First-principles data

Compound  Space group  Case  Theory  Result  lab value
Tl2SiTeO6  R3  -  r2SCAN+rVV10  calculated E_gap 2.53 eV  -
YRhSi  I41md  -  DFT-r2SCAN  V/N 19.6 Å³ per atom  -
orthorhombic ScFe2Si2  Pbcm, no. 57  -  DFT-PBEsol  calculated E_g (direct) 0.28 eV  -
thallium indium disulfide-III  P63/mmc, no. 194  -  r2SCAN+rVV10  D_calc 6.71 g/cm³; decomposition energy ΔE_d (compound minus competing phases) -44 meV/atom; E_coh 3.50 eV atom⁻¹  -
CaPd2Cd  Cmcm  -  DFT-r2SCAN  rigidity modulus 15 GPa; Young's modulus 41 GPa  -
rhombohedral CsLiLu2Se4  R-3m, no. 166  -  PBEsol, on the structure from r2SCAN+rVV10, of the electrons alone, at long wavelengths  index of refraction (GGA-PBEsol) 2.549; birefringence at the GGA-PBEsol level 0.231  -
cubic Rb2CuFeF6  Fm-3m, no. 225  -  DFT-r2SCAN  D_calc 4.67 g/cm³; decomposition energy ΔE_d (compound minus competing phases) 47 meV/atom; E_coh 4.09 eV atom⁻¹  -
tetragonal PrRuSi  P4/nmm, no. 129  -  DFT-PBE  formation energy per atom -0.75 eV atom⁻¹  -
SrCrF4  I4/mcm  -  DFT-HSE06  HSE06 band gap reduction on ferromagnetic spin alignment 0.21 eV; HSE06 electronic gap with all magnetic moments aligned parallel 4.35 eV  -
UNiAs  P63/mmc  -  DFT-r2SCAN  formation energy per atom -0.80 eV atom⁻¹  -
tetragonal Fr2NbOF5  I4mm, no. 107  -  DFT-HSE06  calculated E_gap 6.22 eV  -
La3Au3Sb4  I-43d  -  r2SCAN+rVV10  formation energy per atom -1.09 eV atom⁻¹  -
trigonal Tl6GeI10  P-31c, no. 163  -  DFT-HSE06  calculated E_g (direct) 1.63 eV  -
Lu2CoRhO6  P21/c  -  r2SCAN+U  formation energy per atom -2.53 eV atom⁻¹  -
tetragonal SrBiO2Br  I4mm, no. 107  -  DFT-PBE  magnetic moment per atom 0.00 μ_B/atom  -
tetragonal Ta9Ni2Os4C5  I4/mmm, no. 139  -  DFT-r2SCAN  formation energy per atom -0.51 eV atom⁻¹  -
SrIn2Te2Cl2  P3m1  -  r2SCAN+rVV10  V/N 33.7 Å³ per atom  -
tetragonal Rb2NaNiF6  I4/mmm, no. 139  bands: r2scan  constrained RPA (on r2SCAN's bands without spin)  Hubbard parameter U of the frontier d bands in the constrained random-phase approximation 6.4 eV; intra-atomic exchange parameter J_cRPA for the frontier d states 0.49 eV; cRPA U/W ratio of the frontier d bands 2.77; ratio (cost of electron transfer between two ions)/(orbital broadening by hopping) 17.70  -
orthorhombic YbAgSb  Pnma, no. 62  -  DFT-PBE  V/N 24.8 Å³ per atom  volume 24.57 Å³/atom (diffraction)
Mg2Al2Te2Se3  P-3m1  -  HSE06+D3  calculated E_gap 2.54 eV  -
hexagonal ThMg2  P6/mmm, no. 191  -  DFT-r2SCAN  formation energy per atom 0.01 eV atom⁻¹  ThMg2 (phase not stated): formation enthalpy -7.5 kcal/mol (298 K)
rhombohedral CeYCSe  R3m, no. 160  -  DFT-PBE  formation energy per atom -1.10 eV atom⁻¹  -
orthorhombic Mg2PtO4  Imma, no. 74  -  DFT-HSE06  calculated E_gap 2.92 eV  -
trigonal Mg2HgAs2  P3m1, no. 156  -  r2SCAN+rVV10  V/N 21.5 Å³ per atom  -
orthorhombic Cs2RbAuGe4  Pmn21, no. 31  -  DFT-HSE06  calculated E_gap 1.35 eV  -
rhombohedral GdBiS3  R3c, no. 161  -  r2SCAN+rVV10  V/N 26.6 Å³ per atom  -
triclinic CaU3O10  P-1, no. 2  -  DFT-r2SCAN  magnetic moment per atom 0.00 μ_B/atom  -
tetragonal Fe3Cr8S16  P-4m2, no. 115  -  DFT-r2SCAN  formation energy per atom -0.93 eV atom⁻¹  -
orthorhombic NbCoAs  Pnma, no. 62  -  DFT-PBE  rigidity modulus 81 GPa; Young's modulus 214 GPa  -
triclinic CsPSO6  P1, no. 1  -  r2SCAN+rVV10  magnetic moment per atom 0.00 μ_B/atom  -
Li4SrN2  R-3m  -  DFT-r2SCAN  D_calc 3.10 g/cm³; decomposition energy ΔE_d (compound minus competing phases) 46 meV/atom; E_coh 3.01 eV atom⁻¹  -
hexagonal RbTaSe3  P63mc, no. 186  -  HSEsol  formation energy per atom -1.07 eV atom⁻¹  -